Simulation summary

crystal; space group; system; measured; method; remark; result
Sr2CuSb2O8; C2/m; -; -; DFT (r2SCAN); doubtful: two programs disagree under PBEsol; theoretical band gap 0.00 eV
Nb2TaV2Al; C2/m; +4.5% shear strain between [001] and [010]; -; SOGGA; -; "density of states within about 0.2 eV of the Fermi level 0.943 states/eV per atom; energy relative to the unstrained cell 7.524 meV/atom; shear stress 3.407 GPa"
MgCu2SnTe4; I-42m; -; -; PET-OMat-S+D3(BJ) (machine-learned potential); -; bulk modulus 49 GPa
Lu2NiIrAl4; Amm2; -; -; vdW-DF; -; theoretical band gap 0.00 eV
C15H7Cl2N4O2; P21/c; at 1 GPa; -; DFT (LDA); -; mean electron mass 0.87 m_e
TlNbF8; Amm2; -; -; N12; doubtful: it includes the strain energy of another functional's geometry; energy of formation -2.58 eV/atom
AlGaN2; P3m1; P3m1 order with 25% unlike pairs; -; DFT (r2SCAN); -; theoretical band gap 3.24 eV
PtSiGe; I-4; -; -; DFT (PBEsol); -; volume 17.0 Å³/atom
Li2ZnSi; F-43m; -; -; PET-OMAD-S (machine-learned potential); -; "longitudinal speed of sound in a polycrystal 5.791 km/s; transverse speed of sound in a polycrystal 3.460 km/s; elastic Debye temperature 480.9 K"
In2Ga2AlSb5; C222; -; -; DFT (PBEsol); doubtful: it relaxed to a cell whose proportions differ from the given one's by over 8%; volume 31.0 Å³/atom
Ta2W5; C2/m; +2% biaxial strain in the (001) plane; -; DFT (r2SCAN); -; volume 16.8 Å³/atom
Zr6RuCd2; P-62m; -; -; DFT (r2SCAN); -; bulk modulus 99 GPa
In2B4PSb5; P3m1; -; -; DFT (LDA); -; density of states within about 0.4 eV of the Fermi level 0.311 states/eV per atom
Co2AuSn; P4/mmm; -2% biaxial strain in the (100) plane; -; LDA (VWN); -; "density of states within about 0.2 eV of the Fermi level 0.923 states/eV per atom; mean Fermi velocity 1.938 10⁵ m/s; spin polarisation near the Fermi level -58.89 %; largest spin moment on one atom 0.620 μB"
PbO2; Pnma; +1% uniaxial strain along [010]; -; hybrid DFT (HSE06); doubtful; theoretical smallest direct gap 0.567 eV
MgTl2SiTeSe3; Cm; -; -; hybrid DFT (HSE06); -; "onset of strong absorption (10 per μm) 2.498 eV; reflectance at 589 nm 31.86 %; refractive index at 589 nm 3.581; extinction coefficient at 589 nm 0.189; refractive index at 193 nm 1.719; extinction coefficient at 193 nm 2.357"
Heusler MnFe2Si; -; -; volume 10.92 Å³/atom (diffraction); DFT (PBEsol); -; volume 10.5 Å³/atom
Hf5C4O; Immm; -; -; DFT (r2SCAN); -; elastic Debye temperature 538.4 K
Mn3Fe3PdNi; Cmcm; -; -; DFT (PBEsol); -; "density of states within about 0.4 eV of the Fermi level 1.142 states/eV per atom; spin polarisation near the Fermi level 15.15 %; largest spin moment on one atom 2.923 μB"
Cu2GaFeO4; P-6m2; -; -; hybrid DFT (HSE06); -; volume 11.2 Å³/atom
Ag2SnGeTe4; Fmm2; -; -; PET-OMat-S (machine-learned potential); -; lowest optical phonon at the zone centre (negative if imaginary) 28.77 cm⁻¹
Mo2W2S7Te; P3m1; +1.6% uniaxial strain along [11-20]; -; GFN1-xTB (tight binding); -; mean electron mass 0.57 m_e
Y2FeC; Immm; +0.5% biaxial strain in the (001) plane; -; DFT (r2SCAN); -; net moment 0.39 μB/atom
Sc4BSb2; I4/mmm; -2% biaxial strain in the (100) plane; -; DFT (PBEsol); -; "density of states within about 0.2 eV of the Fermi level 0.654 states/eV per atom; energy relative to the unstrained cell 11.65 meV/atom; mean in-plane stress, positive in tension -4.548 GPa"
Mg2Sc2Li; I4/mmm; -; -; DFT (PBEsol); -; "elastic constant C33 55.56 GPa; elastic constant C44 45.75 GPa; Poisson's ratio (Hill average) 0.257; longitudinal speed of sound in a polycrystal 5.891 km/s; transverse speed of sound in a polycrystal 3.369 km/s; elastic Debye temperature 399.5 K"
hexagonal WC; P-6m2; +2.4% uniaxial strain along [1-100]; unstrained WC (P-6m2): band gap 0 eV (a metal, no gap); HSEsol; -; theoretical band gap 0.00 eV
Ta2TiGe3C6; P3m1; -; -; DFT (r2SCAN); -; density of states within about 0.4 eV of the Fermi level 0.282 states/eV per atom
Ru2Co2Ni; I4mm; -; -; rVV10; doubtful; net moment 0.25 μB/atom
BaNa2SiS3Se; P1; -; -; DFT (r2SCAN); -; energy of formation -1.51 eV/atom
Mn2Cd5Ga; Pbam; on the lattice of Mn2Zn5Ga; -; DFT (r2SCAN); -; net moment 0.73 μB/atom
V6CrMn; Cmmm; at 5 GPa; -; DFT (r2SCAN); -; "lattice constant a 5.827 Å; lattice constant c 4.195 Å; density 6.982 g/cm³; mean distance to the nearest neighbour 2.479 Å; mean distance from the Mn site to its 8 nearest neighbours 2.514 Å"
Mo2Ta2S3Te5; P3m1; on the lattice of Mo2V2S3Te5; -; hybrid DFT (HSE06); -; theoretical band gap 0.00 eV